Calculated properties

[DFT (PBE)] Fe1 O4 Sb1 (F222): calculated band gap = 1.45 eV
[DFT (PBEsol)] Al1 B1 N2 (P-6m2): calculated band gap = 2.99 eV
[WC] C1 Ge2 (P3m1), under 4 GPa: calculated band gap = 0.00 eV
[PW91] cubic CsCdCl3 (Pm-3m), +1% biaxial strain in the (001) plane: calculated band gap = 1.75 eV; vs measured: unstrained CsCdCl3 (P63/mmc): optical gap 4.75 eV (optical absorption)
[DFT (PBE)] B1 Be2 F2 O3 Tl1 (R32): calculated band gap = 4.57 eV
[r2SCAN+D3(BJ)] Nb2 S1 Se7 W2 (P3m1), under 8 GPa: calculated band gap = 0.00 eV
[PBE0@PBE] ordered Hf₀.₂₅Zr₀.₇₅O₂ (Pmm2), ε_biax = +2.4% in the (100) plane: calculated band gap = 6.86 eV
[HSE06@PBE] ordered W₀.₅Mo₀.₅S₂, two-dimensional crystal, uniaxially strained in-plane by +3%, normal to a shortest lattice vector: calculated band gap = 2.22 eV